Simulation summary

1. kesterite Cu2ZnGeS4, +3% biaxial strain in the (100) plane, other dimensions held: PET-OMAD-S+D3(BJ) (machine-learned potential) energy difference ΔE with respect to the unstrained lattice 17.67 meV/atom, average of the two in-plane principal stresses (tension taken as positive) 5.002 GPa
2. NiCN2 (space group P-6m2, hexagonal), at 16 GPa: PBEsol magnetic moment 0.00 Bohr magnetons per atom
3. ScRh3 (space group Pm-3m, cubic): sX-LDA atomic volume 14.3 Å³ per atom [measured: volume 14.81 Å³/atom (diffraction)]
4. CaZnHgF6 (space group Imm2, orthorhombic): SevenNet-l3i5 (machine-learned potential) (remark: without LO-TO splitting) top zone-centre optical mode 382 1/cm
5. RhAs (space group P63/mmc, hexagonal): r2SCAN calculated energy gap 0.00 eV [measured: RhAs (B31, Pnma): band gap 0 eV (a metal, no gap)]
6. YScCu2Ge2 (space group P3m1, trigonal): PBEsol ΔEf -0.73 eV/atom
7. CsNaZn2Sb2 (space group P-3m1, trigonal): HSE06 atomic volume 31.2 Å³ per atom
8. Mg3Mn3Se4Te2 (space group P3m1, trigonal): HSE06 (remark: not the ground state) highest spin moment of any atom 4.617 μB
9. Ta2WSi6 (space group C222, orthorhombic): OFR2 (remark: doubtful: it includes the strain energy of another functional's geometry) ΔEf -0.37 eV/atom
10. Cs3KAu2As2 (space group Pm): optB88-vdW ΔEf -0.56 eV/atom
11. CsRbK2Au2Sb2 (space group Pm, monoclinic): r2SCAN a-axis lattice constant 6.572 Å, b 6.914 Å, unit cell dimension c 6.965 Å, ρ 5.180 g cm⁻³, mean NN distance 3.120 Å, lattice angle β of the conventional cell 108.9 degrees
12. epsilon-FeSi (space group P213, cubic): TPSS atomic volume 10.7 Å³ per atom
13. In3GaNSb3 (space group R3m, rhombohedral): PBEsol Debye characteristic temperature from elastic data 188.6 K
14. zinc-blende InN, +0.8% biaxial strain in the (001) plane: AM05 energy difference ΔE with respect to the unstrained lattice 0.838 meV/atom, average of the two in-plane principal stresses (tension taken as positive) 1.027 GPa
15. BeMg3S2Te2 (space group R3m, rhombohedral): r2SCAN (remark: without LO-TO splitting) top zone-centre optical mode 568 1/cm
16. Ni2VPO7 (space group Cm, monoclinic): MACE-MPA-0 (machine-learned potential) lowest zone-center optical phonon frequency (negative if imaginary) 115.2 1/cm
17. CdPbSSe (space group P-6m2, hexagonal): rVV10 ΔEf -0.56 eV/atom
18. Mg2AgGaTe4 (space group I-42m, tetragonal): AM05 G_VRH 13.25 GPa, Young's modulus E in the Hill approximation 35.69 GPa, second-order elastic constant C11 49.62 GPa, second-order elastic constant C12 34.61 GPa, second-order elastic constant C13 32.83 GPa
19. Sr3TiAl2O9 (space group P-3m1, trigonal), +1% biaxial strain in the (0001) plane, other dimensions held: MACE-MPA-0 (machine-learned potential) (remark: without LO-TO splitting) top zone-centre optical mode 650 1/cm
20. BeO (space group I4/m, tetragonal): G0W0+BSE lowest direct exciton binding energy 0.776 eV, E_opt (first bright exciton) 8.948 eV, n(589 nm) with excitonic effects 1.643 [measured: BeO (bromellite (wurtzite type), P63mc): refractive index 1.719 (at 589 nm); BeO (wurtzite, P63mc): exciton binding energy 175 meV]
21. chalcopyrite BeGeN2: PBEsol on HSE06 bands+SOC μh,ab (300 K) 127.1 cm²/(V s), hole mobility parallel to c at T = 300 K 104.2 cm²/(V s), average hole mobility in the strained plane at 300 K 127.1 cm²/(V s), 300 K hole mobility in the direction normal to the strained plane 104.2 cm²/(V s)
22. L12 Fe3Ge, -3% uniaxial strain along [111], other dimensions held: PBEsol+DMFT largest paramagnetic-state d-shell local moment at long times 1.650 μB, largest equal-time local magnetic moment of any d shell 2.251 μB, quasiparticle mass enhancement 4.387
23. MgTlO6Br (space group P312), on the lattice of MgTlO6I: r2SCAN D(E) averaged from about 0.2 eV below to about 0.2 eV above EF 0.460 states/eV per atom
24. Na2ThAu2Se4 (space group C2/m, monoclinic): r2SCAN ΔEf -1.11 eV/atom